First-principles data

Within DFT (r2SCAN), Rh4Co [I4/m, no. 87] is found to have a mean atomic volume of 13.3 A^3/atom.
Ca2FeO3 [P-3m1, no. 164] was studied in N12, where its mean atomic volume equals 11.9 A^3/atom.
Within hybrid DFT (HSE06), Hf2GaO [P6_3/mmc, no. 194] is found to have a mean atomic volume of 15.3 A^3/atom.
Within PET-OMat-S (machine-learned potential), CaRh2Zn2B [P4/mmm, no. 123] is found to have a mean atomic volume of 16.2 A^3/atom.
ZrNb2CN2 [I4/mmm, no. 139] was studied in DFT-PBEsol, where its mean atomic volume equals 11.2 A^3/atom.
Within DFT (LDA), InAlTe2 [Cc, no. 9] is found to have a mean atomic volume of 28.6 A^3/atom.
SrSnSe2 [Cm] was studied in PET-OMAD-S (machine-learned potential), where its mean atomic volume equals 28.4 A^3/atom.
Within hybrid DFT (HSE06), SrRuTeO6 [P312, no. 149] (P = 5 GPa) is found to have a mean atomic volume of 13.4 A^3/atom.
Within HISS+SOC, Ag2Te2S [C2/m] is found to have a mean atomic volume of 27.6 A^3/atom.
Cd3Sn3Se5Te [P3m1, no. 156] was studied in DFT-PBEsol, where its mean atomic volume equals 32.5 A^3/atom.
Sr3Ga2O6 [I4/mmm, no. 139] was studied in DFT (r2SCAN), where its mean atomic volume equals 13.7 A^3/atom.
Within DFT (LDA), GeSi3 [Cmcm, no. 63] is found to have a mean atomic volume of 20.3 A^3/atom.
EuIr2Ge2 [I4/mmm] was studied in DFT (r2SCAN), where its mean atomic volume equals 18.4 A^3/atom.
Within DFT-PBEsol, Ag3AuTeSe [R3, no. 146] (biaxial ε∥ = -0.8%, (0001) plane) is found to have a mean atomic volume of 22.6 A^3/atom.
Within PET-OMat-S+D3(BJ) (machine-learned potential), Cd4Zn3S5Te2 [R3m, no. 160] is found to have a mean atomic volume of 25.0 A^3/atom.
In the lab, CuGaO2 (R-3m) shows a volume of 11.32 Å³/atom (diffraction). 2H-CuGaO2 [P63/mmc] was studied in DFT-PBEsol, where its mean atomic volume equals 10.9 A^3/atom.
Within hybrid DFT (HSE06), Nb6C2ON3 [Cm, no. 8] (biaxial ε∥ = +1.2%, (001) plane) is found to have a mean atomic volume of 11.7 A^3/atom.
Within DFT (r2SCAN), NaPtPS4 [I4/mcm, no. 140] (P = 0.5 GPa) is found to have a mean atomic volume of 23.2 A^3/atom.
Ti6Al3CN2 [C2/m] was studied in PET-OMAD-S (machine-learned potential), where its mean atomic volume equals 13.2 A^3/atom.
Within SCAN+rVV10, AuAl4Si [P4/mmm] is found to have a mean atomic volume of 17.6 A^3/atom.
KTl2InBr4 [P2/m, no. 10] (biaxial ε∥ = -1.6%, (100) plane) was studied in PET-OMat-S (machine-learned potential), where its mean atomic volume equals 37.8 A^3/atom.
Within DFT (LDA), Au2CdSiSeTe3 [Cm, no. 8] is found to have a mean atomic volume of 27.8 A^3/atom.
Within hybrid DFT (HSE06), GeSi5C2 [Amm2, no. 38] (P = 4.5 GPa) is found to have a mean atomic volume of 14.6 A^3/atom.
Within rev-vdW-DF2, PbSnS2 [Pmc2_1, no. 26] is found to have a mean atomic volume of 26.8 A^3/atom.
HfZrCN [Pmma, no. 51] was studied in SCAN, where its mean atomic volume equals 12.1 A^3/atom.
As measured, unstrained SnS (Pnma) has a volume of 24.19 Å³/atom (diffraction). Within DFT-PBEsol, SnS [Pnma, no. 62] ([001] axis strained uniaxially by +2.4%) is found to have a mean atomic volume of 23.6 A^3/atom.
Hf2Ru6C [Fm-3m] was studied in MACE-MPA-0 (machine-learned potential), where its mean atomic volume equals 14.4 A^3/atom.
Within r²SCAN+D3(BJ)-ATM, CaS3 [Aea2, no. 41] (biaxial ε∥ = -1.5%, (001) plane) is found to have a mean atomic volume of 21.6 A^3/atom.
Within DFT (LDA), SrMgBeN2 [I4mm] is found to have a mean atomic volume of 13.9 A^3/atom.
W2Pt [I4/mcm, no. 140] was studied in EAM (force field), where its mean atomic volume equals 15.9 A^3/atom.
Within r²SCAN+SOC, Al2Sc2Zr [I4/mmm, no. 139] is found to have a mean atomic volume of 20.5 A^3/atom.
Within DFT-PBEsol, RbBiSTe [R3m] is found to have a mean atomic volume of 32.6 A^3/atom.